Simulation summary

Pb2PdCl6 (space group P21/c), (001) surface, 16.1 Å film | r²SCAN+rVV10 | calculated bandgap 1.7 eV
LuBiO₄ (space group C2/c), (010) facet, 10.9 Å film | HSEsol+SOC | calculated bandgap 2.5 eV
HfTi₂N₂ (space group Immm), (100) facet, 4.6 Å film | r²SCAN+D3(BJ)-ATM+SOC | calculated bandgap 0.0 eV
ZrPt₄S₅Se₅ (space group Cm), nanosheet, 2 layers | HISS+SOC | calculated bandgap 1.5 eV
Cs₂AlHF₄ (space group P4/mmm) | M05-2X | calculated bandgap 7.9 eV
Si₃GeO₈ (space group P2₁2₁2) | LAK | calculated bandgap 5.5 eV
CuCdAlTe₃ (space group Cm) | HISS | calculated bandgap 1.9 eV
YCoSn (space group Pnma), (100) facet, 7.2 Å film | HSE06 hybrid DFT (remark: doubtful) | calculated bandgap 0.3 eV
HfTiZr₈In₂ (space group C2/m) | HSE06 hybrid DFT | calculated bandgap 0.0 eV
Ta₇Rh₆ (space group R3̄m), (101̄1) facet, 4.4 Å film | r2SCAN meta-GGA | calculated bandgap 0.0 eV
Cr₈N (space group P4₂/mnm) | HSE12 | calculated bandgap 0.0 eV
SrPdAl₃, (100)-oriented film, about 13 Å thick | HSE06 hybrid DFT | calculated bandgap 0.0 eV
CaY₄Rh₅ (space group P4/mmm), (110) facet, 4.8 Å film | HSE06 hybrid DFT | calculated bandgap 0.0 eV
ZrPt₆Cu (space group P4/mmm) | mBEEF | calculated bandgap 0.0 eV
W₂Mo₃S₁₀ (space group Cm) | HSE06+D3(BJ) | calculated bandgap 1.4 eV; vs observed: Mo0.6W0.4S2 (alloy, P63/mmc): optical gap = 1.83 eV (film, 5.2 nm, A exciton peak in optical transmission)
Li₃As (space group P6₃/mmc), (0001) facet, 3.9 Å film | r2SCAN meta-GGA | calculated bandgap 1.3 eV
Sc₄Se₃Te₃ (space group C2/m) | HSE06+D3 | calculated bandgap 1.0 eV
MgCu₂Se₂ (space group R3̄m) | HSEsol | calculated bandgap 1.3 eV
Ag3CuAl2 (space group P4mm), (110) surface, 8.6 Å film | DFT (PBEsol) | calculated bandgap 0.0 eV
InGaTe, (112̄0)-oriented film, about 8 Å thick | HSE12 | calculated bandgap 0.0 eV
Mn4CuS8 (space group F-43m), (001) surface, 13.8 Å film | WC (remark: not the ground state) | calculated bandgap 0.0 eV
Hg₅S₂Te₃ (space group I4̄m2), (100) facet, 8.9 Å film | HSEsol (remark: doubtful: the cells may differ in a second way, such as a distortion that only some of them made, so their differences needn't come from the stated change) | calculated bandgap 1.0 eV
La₃Ni₇Cu₂ (space group C2/m), (100) facet, 12.3 Å film | HSE06 hybrid DFT | calculated bandgap 0.0 eV
Hf₂FeCu (space group Fm3̄m), (110) facet, 6.7 Å film | HSE06 hybrid DFT | calculated bandgap 0.0 eV